crystal  symmetry  system  theory  DFT-PBE atomic volume [Å3/atom]  formation energy (DFT-PBE) [eV atom⁻¹]  measured
rock-salt hafnium(III) nitride  -  compare: structure  DFT (PBE)  11.75  -1.656  volume = 11.53 Å³/atom (diffraction), formation enthalpy = -88.2 kcal/mol, or -1.91 eV/atom (B1, 298 K)
lutetium aluminum silicide LuAl2Si2  P-3m1, trigonal  compare: mixture  DFT (PBE)  19.46  -0.320  -
PdBe12  I4/mmm  compare: mixture  DFT (PBE)  8.51  -0.064  -
CoP2 (cobalt diphosphide)  Pnnm, orthorhombic  compare: structure  DFT (PBE)  13.11  -0.534  -
calcium rhodium phosphide CaRh2P2  I4/mmm, tetragonal  compare: structure  DFT (PBE)  15.86  -0.981  -
strontium platinum germanide SrPtGe  Pnma, orthorhombic  compare: structure  DFT (PBE)  22.06  -0.789  -
ordered Hf0.25Zr0.75  Pm-3m, cubic  compare: mixture  DFT (PBE)  23.04  0.049  -
thorium carbide ThC4  C2/m, monoclinic  compare: mixture  DFT (PBE)  12.20  -0.066  -